Computed values

PdCo$_{8}$ [I4/mmm] (ε$_{biax}$ = +3% in the (001) plane, all other strains zero) was studied in optB88-vdW, where its calculated bandgap energy equals 0.00 eV.
Au$_{3}$VSe$_{4}$ [P$\bar{4}$3m] (ε$_{biax}$ = +1.5% in the (110) plane, all other strains zero) was studied in HSE06, where its calculated E$_{g}$^dir equals 1.511 eV, its strain energy E$_{s}$ equals 2.801 meV per atom and its average in-plane stress (tensile positive) equals 1.061 GPa.
IrGaS [Pmn2$_{1}$] was studied in PET-OMat-S (machine-learned potential), where its Hill shear modulus equals 69.97 GPa, its Hill-averaged Young's modulus equals 178.0 GPa, its Poisson's ratio (Hill) equals 0.272, its longitudinal sound speed in the polycrystalline material equals 4.783 km s⁻¹, its S-wave velocity of the polycrystalline material equals 2.677 km s⁻¹ and its elastic Debye temperature θ$_{D}$ equals 347.3 K.
Within PBEsol, CsRb$_{5}$Au$_{2}$Br$_{4}$ [C2/m] is found to have a lowest zone-centre optic mode frequency (negative when imaginary) of 31.51 cm⁻¹, an orientationally averaged electronic relative permittivity ε$_{r}$,∞ of 2.990 and a direction-averaged n(0) of 1.729.
Sr2CdO3 [Immm] was studied in MN12-SX, where its calculated bandgap energy equals 3.25 eV.
Within r2SCAN, CaAl2Te4 [P4/nbm] (+0.5% biaxial strain in the (001) plane) is found to have a strain perpendicular to the (001) plane of -0.182 %.
Within r2SCAN, In2Al5As4Bi3 [R3m] (-0.8% uniaxial strain along [1-100]) is found to have a unit-cell edge length a of 4.274 Å, a unit-cell parameter c of 74.30 Å, a density of 5.443 g/cc, a mean nearest-neighbour (NN) spacing of 2.563 Å, a shortest Al–neighbor distance in the first coordination shell of 2.462 Å and a maximum first-shell Al–neighbour separation r$_{max}$ of 2.731 Å.
Within PET-OMat-S+D3(BJ) (machine-learned potential), post-perovskite CaSnO$_{3}$ (ε_[100] = -2%, uniaxial) is found to have a V/N of 12.2 Å³/atom. Experimentally, unstrained CaSnO3 (Pm-3m) has a volume of 10.97 Å³/atom (diffraction).
Ba$_{2}$ZrTiO$_{6}$ [Fm$\bar{3}$m] was studied in PBEsol, where its static dielectric constant equals 115.1.
CaMg$_{2}$Te$_{3}$ [Cmcm] was studied in optB88-vdW, where its electron effective mass m* equals 0.47 m_e.
Within PBEsol, Na2MgTiTe4 [P2/m] is found to have a B$_{0}$ of 34 GPa.
Cd$_{4}$MgHgSe$_{5}$Te [Cm] was studied in r2SCAN+D3(BJ), where its direction-averaged hole mass m$_{h}$ (harmonic mean) equals 0.264 m_e.
Within r2SCAN, Rh$_{2}$CdSn$_{3}$ [Fmmm] is found to have a lowest zone-centre optic mode frequency (negative when imaginary) of -76.56 cm⁻¹.
CdHgZn6Se8 [P3m1] was studied in PBEsol (remark: without LO-TO splitting), where its maximum zone-center phonon frequency (no LO-TO splitting) equals 240 cm⁻¹.
Ga$_{3}$AlSb$_{4}$ [P3m1] was studied in PBEsol, where its formation enthalpy equals -0.11 eV/atom.
Within SevenNet-0 (machine-learned potential), LaZrNi$_{2}$Ge$_{2}$ [P$\bar{3}$m1] is found to have a formation enthalpy of -0.80 eV/atom.
TaIr [Pnma] was studied in PBEsol, where its calculated bandgap energy equals 0.00 eV.
Within WC, wurtzite BeO [P63mc] (+2% biaxial strain in the (10-10) plane) is found to have a V/N of 7.1 Å³/atom. Experimentally, unstrained BeO (P63mc) has a volume of 6.90 Å³/atom (diffraction).
Zn$_{2}$GeO$_{4}$ [Cmmm] (at the lattice parameters of Zn$_{2}$SnO$_{4}$) was studied in r2SCAN, where its calculated bandgap energy equals 1.05 eV. Experimentally, unstrained Zn2GeO4 (R-3) has a band gap of 4.4 eV (powder, diffuse reflectance).
LaZn2AlGe [Imm2] was studied in LDA, where its formation enthalpy equals -0.50 eV/atom.
Sn$_{2}$Bi$_{2}$STe$_{4}$ [R3m] was studied in LDA, where its formation enthalpy equals -0.22 eV/atom.
Within PBEsol, Y$_{6}$InBiCO [F$\bar{4}$3m] is found to have a longitudinal sound speed in the polycrystalline material of 4.812 km s⁻¹, a S-wave velocity of the polycrystalline material of 2.800 km s⁻¹ and an elastic Debye temperature θ$_{D}$ of 329.9 K.
Rh$_{2}$PtAl$_{3}$ [P4/mmm] (at the lattice parameters of Rh$_{2}$CuAl$_{3}$) was studied in HSE06, where its calculated bandgap energy equals 0.00 eV.
Within PBEsol, Cu$_{3}$Au$_{3}$As$_{2}$ [Fmmm] is found to have a direction-averaged hole mass m$_{h}$ (harmonic mean) of 0.449 m_e and an ω$_{max}$(Γ) of the simulation cell of 340.1 cm⁻¹.